PET-OMAD-S (machine-learned potential) gives La1 Rh1 Sn3 [I4mm] a bulk modulus of 81 GPa.

PET-OMAD-S (machine-learned potential) gives Pb6 Se5 Te1 [C2/m] a lowest optical phonon at the zone centre (negative if imaginary) of 29.48 cm⁻¹.

As measured, unstrained SiO2 (P42/mnm) has an optical gap of 8.75 eV (single crystal, 290 K, optical absorption threshold). SOGGA11-X gives α-quartz silica [P3_221] (ε_[0001] = +1.5%, uniaxial) a calculated smallest direct gap of 9.892 eV.

DFT (PBEsol) gives Al3 Ti2 [P4/m] (remark: without LO-TO splitting) a highest zone-center phonon of 345 cm⁻¹.

TPSS predicts that MnRh2Al3 [P4/mmm] (+2% biaxial strain in the (110) plane) has a magnetic moment of 0.41 μB per atom.

optPBE-vdW predicts that Ge1 Ti1 Zn1 [P-6m2] has a lowest optical phonon at the zone centre (negative if imaginary) of 47.75 cm⁻¹.

r2SCAN+SOC predicts that Au1 C1 Mo2 [R3m] has a volume of 13.8 Å³ per atom.

DFT (PBEsol) gives Ca2 Li1 N1 Rh1 [P4/mmm] a bulk modulus of 70 GPa.

DFT (r2SCAN) gives ordered ScSb0.2As0.8 [Immm] a density of 4.992 g/cm³, a mean distance to the nearest neighbour of 2.739 Å, a lattice constant a of 3.913 Å, a lattice constant b of 5.577 Å, a lattice constant c of 19.70 Å and a mean distance from the As site to its 6 nearest neighbours of 2.762 Å.

hybrid DFT (HSE06) gives Br2 Cl1 In1 Mg1 [P4/mmm] (ε_[110] = +1%, uniaxial) a lattice constant a of 5.385 Å, a lattice constant c of 4.878 Å, a density of 3.925 g/cm³, a mean distance to the nearest neighbour of 2.779 Å, a shortest distance from Cl to its first shell of neighbours of 2.439 Å and a longest distance from Cl to its first shell of neighbours of 2.439 Å.

DFT (r2SCAN) predicts that ordered SnMgS1.5Se0.5 [Pmm2] has a calculated smallest direct gap of 0.481 eV.

vdW-DF-C09 gives Ca3SeSi3 [Cmmm] a calculated band gap of 0.00 eV.